{"compound": "rhombohedral ZnHg3SeTe3", "space_group": "R3m", "method": "r²SCAN", "lowest ω_opt(Γ) (< 0 if imaginary) [cm-1]": 16.48}
{"compound": "tetragonal HfPtCuSi2", "space_group": "I-4m2", "method": "WC", "theoretical Eg [eV]": 0.00}
{"compound": "rhombohedral SrIn2PbCl6", "space_group": "R3", "method": "LDA", "theoretical direct gap Eg,dir [eV]": 3.119}
{"compound": "Cd2AsCl", "space_group": "I-42d", "method": "r²SCAN", "average volume per atom [A^3/atom]": 29.4}
{"compound": "orthorhombic CdHfO3", "space_group": "Cmcm", "method": "GGA-PBEsol", "average volume per atom [A^3/atom]": 12.1}
{"compound": "anatase (TiO2)", "method": "evGW0@PBEsol", "theoretical Eg [eV]": 4.18, "lab value": "band gap 3.2 eV (anatase)"}
{"compound": "tetragonal Cs2SrMnI4Br2", "space_group": "I4/mmm", "method": "MACE-MPA-0 (machine-learned potential)", "average volume per atom [A^3/atom]": 43.7}
{"compound": "Ca2Rh3Al", "space_group": "R-3m", "method": "PET-OMat-S (machine-learned potential)", "Hill shear modulus [GPa]": 43.48, "Hill Young's modulus EH [GPa]": 114.5, "elastic constant C11 [GPa]": 176.9, "elastic constant C12 [GPa]": 72.17, "elastic constant C13 [GPa]": 64.25, "elastic constant C33 [GPa]": 182.4}
{"compound": "tetragonal TaNbAu2", "space_group": "P4/mmm", "method": "MS0", "average volume per atom [A^3/atom]": 16.9}
{"compound": "tetragonal Mn2Bi", "space_group": "P4/nmm", "method": "GGA-PBEsol", "remark": "not the ground state", "heat of formation [eV per atom]": 0.41}
{"compound": "tetragonal AlB3N4", "space_group": "P-4m2", "method": "CHGNet 0.3.0 (machine-learned potential)", "average volume per atom [A^3/atom]": 7.0}
{"compound": "rhombohedral In7P2As2Sb3", "space_group": "R3m", "system": "-1.2% axial strain in the [0001] direction", "method": "rev-vdW-DF2", "theoretical Eg [eV]": 0.00}
{"compound": "MoPd3", "space_group": "I4/mmm", "method": "AM05", "density of states N(E) averaged over approximately EF ± 0.2 eV [states/eV per atom]": 0.754, "Fermi-surface average of vF [10⁵ m/s]": 3.818}
{"compound": "rhombohedral MgHg3SeTe3", "space_group": "R3m", "system": "+0.8% (0001) biaxial strain", "method": "HISS", "theoretical direct gap Eg,dir [eV]": 0.509, "total energy per atom referenced to zero strain [meV atom⁻¹]": 1.092, "⟨σ∥⟩ (tension positive) [GPa]": 0.659}
{"compound": "monoclinic Cs2LaBiTe4", "space_group": "P2/m", "method": "PET-OMat-S (machine-learned potential)", "bulk modulus K [GPa]": 24}
{"compound": "cubic SnTe", "method": "GGA-PBEsol", "bulk modulus K [GPa]": 49, "lab value": "bulk modulus 37.8 GPa (isotropic average of measured elastic constants)"}
{"compound": "rhombohedral Ga2Al2BP5", "space_group": "R3m", "system": "+1% (10-10) biaxial strain", "method": "HSE", "theoretical direct gap Eg,dir [eV]": 1.573}
{"compound": "monoclinic GaAl2BN4", "space_group": "Pm", "method": "r²SCAN", "lowest ω_opt(Γ) (< 0 if imaginary) [cm-1]": 178.5, "direction-averaged optical dielectric constant": 4.715, "orientationally averaged refractive index in the long-wavelength limit": 2.171}
{"compound": "tetragonal YFe2GeSi", "space_group": "I4mm", "system": "+1.5% (001) biaxial strain", "method": "GGA-PBEsol", "(001) out-of-plane strain [%]": -1.514}
{"compound": "orthorhombic TaRh2", "space_group": "Cmmm", "system": "+1.6% (001) biaxial strain", "method": "rVV10", "theoretical Eg [eV]": 0.00}
{"compound": "Ca4GeS5", "space_group": "I4", "method": "HSE", "theoretical Eg [eV]": 2.69}
{"compound": "CoSnSi", "space_group": "P21/m", "method": "GGA-PBEsol", "Debye temperature ΘD from the average sound velocity [K]": 337.8}
{"compound": "Ga7P6As", "space_group": "R3m", "method": "r²SCAN", "theoretical direct gap Eg,dir [eV]": 1.722}
{"compound": "trigonal SiC", "space_group": "P3m1", "system": "+3% (11-20) biaxial strain", "method": "HSE", "(11-20) out-of-plane strain [%]": -0.766}
{"compound": "monoclinic Ta2Mn", "space_group": "P2_1/m", "method": "LDA", "density of states N(E) averaged over approximately EF ± 0.2 eV [states/eV per atom]": 0.901}
{"compound": "Pb2CdSnSe4", "space_group": "P2/m", "method": "GGA-PBEsol", "Hill shear modulus [GPa]": 25.19, "Hill Young's modulus EH [GPa]": 65.90, "νH": 0.308, "longitudinal wave speed cL in a polycrystal [km s⁻¹]": 3.458, "transverse elastic wave velocity in the polycrystal [km s⁻¹]": 1.822, "Debye temperature ΘD from the average sound velocity [K]": 203.9}
{"compound": "cubic RhCu2Al", "space_group": "F-43m", "method": "WC", "density of states N(E) averaged over approximately EF ± 0.2 eV [states/eV per atom]": 0.425, "Fermi-surface average of vF [10⁵ m/s]": 6.669}
{"compound": "monoclinic SrCaYAgSe4", "space_group": "P2/m", "system": "-1.6% (001) biaxial strain", "method": "r²SCAN", "a-axis lattice constant [angstrom]": 7.092, "b [angstrom]": 4.142, "c lattice constant [angstrom]": 7.448, "ρ [g cm⁻³]": 5.139, "average nearest-neighbor distance [angstrom]": 2.900, "shortest Se–X distance (X in the first shell) [angstrom]": 2.848}
{"compound": "tetragonal AgNi2AlO4", "space_group": "I-42m", "method": "r²SCAN+rVV10", "highest spin magnetic moment among all atomic sites [μB]": 1.587}
{"compound": "Rh3Zn2Sb", "space_group": "P-3m1", "system": "+2% uniaxial strain along [11-20]", "method": "HSE", "density of states N(E) averaged over approximately EF ± 0.2 eV [states/eV per atom]": 0.335, "total energy per atom referenced to zero strain [meV atom⁻¹]": 3.823, "uniaxial stress σ (positive in tension) [GPa]": 4.243}
{"compound": "trigonal CsMgSbBr6", "space_group": "P312", "method": "GGA-PBEsol", "bulk modulus K [GPa]": 13}
{"compound": "Ti2BiAs3", "space_group": "Fmm2", "method": "PET-MAD-S 1.6 (machine-learned potential)", "average volume per atom [A^3/atom]": 19.0}